Simulation summary

Calculations on Fe2Sn (Cmmm) with DFT (r2SCAN) yield a density of states within about 0.4 eV of the Fermi level of 0.782 states/eV per atom and a largest spin moment on one atom of 2.400 μB.
With SCAN, we obtain for TiMoN2 (P3m1) (biaxially strained by -1.5% in the (10-10) plane) a density of states within about 0.4 eV of the Fermi level of 0.384 states/eV per atom.
Calculations on Pb2CGe (P3m1) with rev-vdW-DF2 yield a density of states within about 0.4 eV of the Fermi level of 0.390 states/eV per atom.
Calculations on TaMoS4 (C2/m) (under uniaxial strain of -1.5% in the [010] direction) with PBE+D3(BJ) (remark: doubtful) yield a density of states within about 0.4 eV of the Fermi level of 0.428 states/eV per atom.
Calculations on SnTiNb2S8 (P3m1) (lattice parameters set to SnZrNb2S8 values) with PBE+D3(BJ) yield a density of states within about 0.4 eV of the Fermi level of 0.388 states/eV per atom.
With DFT (PBEsol), we obtain for ReTiMo2Te8 (Pmm2) a density of states within about 0.4 eV of the Fermi level of 0.584 states/eV per atom and a largest spin moment on one atom of 0.000 μB.
Calculations on Hf2NbTiO8 (P-42m) with DFT (PBE) (remark: doubtful) yield a density of states within about 0.4 eV of the Fermi level of 0.222 states/eV per atom and a spin polarisation near the Fermi level of 51.68 %.
With DFT (PBE), we obtain for ordered Hf0.25Zr0.25Ti0.5Se2 (Pmm2) (+2% (001) biaxial strain, out-of-plane dimension fixed) (remark: doubtful: the average over energy may be far from the value at the Fermi level itself, and can even change the other way) a density of states within about 0.4 eV of the Fermi level of 0.320 states/eV per atom.
With DFT (LDA), we obtain for ZrFe6Ge6 (P6/mmm) a density of states within about 0.4 eV of the Fermi level of 1.032 states/eV per atom, a spin polarisation near the Fermi level of -35.48 % and a largest spin moment on one atom of 1.398 μB. Measurements on ZrFe6Ge6 (P6/mmm) find an ordered moment of 1.96 μB (for Fe, 2 K, powder neutron diffraction).
With DFT (PBE), we obtain for TiMoCo2Si2 (P2_1/m) a density of states within about 0.4 eV of the Fermi level of 0.704 states/eV per atom.
With DFT (PBEsol), we obtain for Nb4C3Hf (P6_3/mmc) a density of states within about 0.4 eV of the Fermi level of 0.568 states/eV per atom.
Calculations on AlB5P6 (Amm2) with GFN1-xTB (tight binding) yield a density of states within about 0.4 eV of the Fermi level of 0.101 states/eV per atom.
Calculations on orthorhombic TiNiSi (biaxially strained by +3% in the (100) plane) with DFT (PBE) yield a density of states within about 0.4 eV of the Fermi level of 0.626 states/eV per atom, an energy relative to the unstrained cell of 22.71 meV/atom and a mean in-plane stress, positive in tension of 8.944 GPa.
Calculations on La3Ge2N3O4 (Immm) (lattice parameters set to La3Ti2N3O4 values) with DFT (PBE) (remark: doubtful) yield a density of states within about 0.4 eV of the Fermi level of 0.057 states/eV per atom.
With DFT (PBE), we obtain for HfNbAlC (P-3m1) a density of states within about 0.4 eV of the Fermi level of 0.355 states/eV per atom.
With DFT (r2SCAN), we obtain for ordered BaSi1.5Ge0.5 (C222) a density of states within about 0.4 eV of the Fermi level of 0.311 states/eV per atom.
With DFT (PBEsol), we obtain for SbBP2 (P3m1) (at 1.5 GPa) a density of states within about 0.4 eV of the Fermi level of 0.283 states/eV per atom.
With DFT (PBE), we obtain for Ca2FeSbO6 (P2_1/m) (biaxially strained by +4.5% in the (100) plane) (remark: not the ground state; doubtful) a density of states within about 0.4 eV of the Fermi level of 0.160 states/eV per atom and a spin polarisation near the Fermi level of -35.50 %.
With optB88-vdW, we obtain for Nb3W2Si3 (P63/mcm) a density of states within about 0.4 eV of the Fermi level of 0.705 states/eV per atom.
With DFT (PBEsol), we obtain for W5Mo2N7 (P-6m2) (under uniaxial strain of -1% in the [0001] direction) a density of states within about 0.4 eV of the Fermi level of 0.515 states/eV per atom, an energy relative to the unstrained cell of 1.742 meV/atom and a uniaxial stress, positive in tension of -5.426 GPa.
Calculations on RuCo3PtSi10 (Cm) (at 12 GPa) with DFT (r2SCAN) yield a density of states within about 0.4 eV of the Fermi level of 0.214 states/eV per atom.
Calculations on ordered Zr1.5Ti0.5NbN3 (Pm) (uniaxial [100] strain of +3%, laterally clamped) with DFT (PBE) yield a density of states within about 0.4 eV of the Fermi level of 0.393 states/eV per atom, an energy relative to the unstrained cell of 12.51 meV/atom and a uniaxial stress, positive in tension of 11.72 GPa.
Calculations on Ti2Ta2NbVC6 (Amm2) (under uniaxial strain of -1.5% in the [001] direction) with DFT (LDA) yield a density of states within about 0.4 eV of the Fermi level of 0.394 states/eV per atom.
Calculations on ZrV3O8 (C2/m) (under uniaxial strain of -3% in the [010] direction) with DFT (PBE) yield a density of states within about 0.4 eV of the Fermi level of 0.494 states/eV per atom, a spin polarisation near the Fermi level of 87.35 %, a largest spin moment on one atom of 0.883 μB, an energy relative to the unstrained cell of 7.448 meV/atom and a uniaxial stress, positive in tension of -8.339 GPa.